Computed values

When orthorhombic cadmium zinc antimonide CdZn2Sb3 (space group Pnnm) is calculated with DFT (r2SCAN), the volume is 27.4 Å³ per atom.

We ran DFT (r2SCAN) on Ti2WB2C2 (space group R-3m) and found that its volume is 9.5 Å³ per atom.

When rhombohedral strontium platinum arsenide Sr3Pt3As2 (space group R-3m) is calculated with hybrid DFT (HSE06), the volume is 22.8 Å³ per atom.

We ran DFT (r2SCAN) on rhombohedral scandium hafnium nitride ScHfN2 (space group R-3m) and found that its volume is 11.4 Å³ per atom.

When Sr3Bi4CdO12 (space group P1) is calculated with hybrid DFT (HSE06), the volume is 15.1 Å³ per atom.

We ran DFT (r2SCAN) on LaBi3Ge3Se3S9 (space group Cc) and found that its volume is 25.3 Å³ per atom.

We ran DFT (r2SCAN) on hexagonal Ba-Sn compound BaSn3 (space group P63/mmc) and found that its volume is 32.3 Å³ per atom. Experiment gives it a volume of 30.93 Å³/atom (120 K, diffraction).

We ran DFT (r2SCAN) on Li2C2O4 (space group P21/c) and found that its volume is 9.3 Å³ per atom.